With HSEsol, we obtain for GaNi₂Pd in P4/mmm (+1.6% biaxial (110) strain at constant perpendicular cell length) a net moment of 0.32 μB per atom.
With LAK, we obtain for CNNbV in P6̄m2 a net moment of 0.26 μB per atom.
Calculations on Co₂Ni₂PdPt in Imm2 with WC yield a net moment of 0.92 μB per atom.
With LDA, we obtain for Co₃Ga₂Ge in Cmmm ([100]–[001] shear strain: +3.6%) a net moment of 0.19 μB per atom.
Calculations on O₅Pr₂S₂Ti₂ in I4/mmm with PBEsol yield a net moment of 0.35 μB per atom.
Calculations on CuFeNNi₂ in P4/mmm with r2SCAN+rVV10 yield a net moment of 0.65 μB per atom.
Calculations on MnCo3Ga4 in P4/mmm with LDA yield a net moment of 0.28 μB per atom.
Calculations on Cl₃Pu in P6₃/m (biaxially strained by +1.5% in the (0001) plane) with HSE06 yield a net moment of 1.25 μB per atom.
Calculations on Fe₃GaSi₂ in P6/mmm with r2SCAN+SOC yield a net moment of 0.00 μB per atom.
Calculations on Ga₂NiRh₃ in Cmmm with PBEsol yield a net moment of 0.16 μB per atom.
With LDA+U, we obtain for BaMn₂P₂ in P3̄m1 a net moment of 0.63 μB per atom.
With rMS-RPBEl, we obtain for Fe2AlB2 in Cmmm a net moment of 0.58 μB per atom. Experiment gives it a saturation moment per atom of 0.48 μB (2 K, saturation magnetisation).